Calculated properties

Crystal & Space group & lab value & Theory & Remark & Result \\
\hline
cubic Sc2O3 & Ia-3 & cohesive energy = 7.07 eV per atom (heats of formation) & DFT (r2SCAN) & - & cohesive energy 7.16 eV per atom \\
InN & - & formation enthalpy = -4.1 kcal/mol, or -0.0889 eV/atom (298.15 K) & DFT (LDA) & - & formation enthalpy -0.2 eV per atom \\
L12 FePd3 & Pm-3m & a = 3.848 Å (L1_2) & AM05 & - & cell parameter a 3.822 Å \\
half-Heusler HfNiSn & F-43m & shear modulus = 65.9 GPa (half-Heusler, isotropic polycrystal, printed as c44, RUS), Young's modulus = 161.1 GPa (half-Heusler, polycrystal, RUS), Poisson's ratio = 0.223 (half-Heusler, polycrystal, hot-pressed) & revPBE+D3 & - & effective isotropic shear modulus μ 85.6 GPa; tensile modulus (isotropic) 213 GPa; ν (polycrystalline) 0.243; elastic tensor component C11 264 GPa; elastic tensor component C12 74.6 GPa; elastic tensor component C13 74.6 GPa \\
cubic Gd2O3 & - & - & optB88-vdW & - & spin contribution to the Gd magnetic moment 6.80 Bohr magnetons \\
orthorhombic PrScO3 & - & - & PBE0 & - & high-frequency dielectric constant 4.25 \\
Co2MnSn & Fm-3m & volume = 13.57 Å³/atom (diffraction) & optB86b-vdW & - & average volume per atom 13 Å3/atom \\
Ba3Ta2Se9 & P21/c & - & PBE+D3 & - & formation enthalpy -1.3 eV per atom \\
PbFCl-type SrClF & - & C33 = 76.8 GPa (ultrasonic and Brillouin scattering), C44 = 28.7 GPa (ultrasonic and Brillouin scattering), C66 = 31.5 GPa (ultrasonic and Brillouin scattering) & DFT-PBE & - & elastic tensor component C33 64.1 GPa; elastic tensor component C44 23.8 GPa; elastic tensor component C66 25.6 GPa \\
sinoite (Si2ON2) & - & a = 8.843, b = 5.473, c = 4.835 Å (diffraction, on the paper's own axes) & PBE0 & - & cell parameter a 8.886 Å; unit-cell edge length b 5.508 Å; length of lattice vector c 4.858 Å \\
Cr & Im-3m & - & revPBE+D3 & in its own antiferromagnetic order & net magnetization 0.0 Bohr magnetons per atom \\
Ti5Si3 & P63/mcm & shear modulus = 96 GPa (single crystal, Hill average of elastic constants measured by resonance), Young's modulus = 235 GPa (polycrystal, nanoindentation at 50 mN), Poisson's ratio = 0.22 (hexagonal D88 (Mn5Si3 type), single crystal, derived from measured single-crystal elastic constants), C11 = 285 GPa (hexagonal Ti5Si3, 298 K), C12 = 106 GPa (single crystal, rectangular parallelepiped resonance), C13 = 53.4 GPa (single crystal, rectangular parallelepiped resonance) & LAK & - & effective isotropic shear modulus μ 106 GPa; tensile modulus (isotropic) 258 GPa; ν (polycrystalline) 0.213; elastic tensor component C11 307 GPa; elastic tensor component C12 115 GPa; elastic tensor component C13 54.2 GPa \\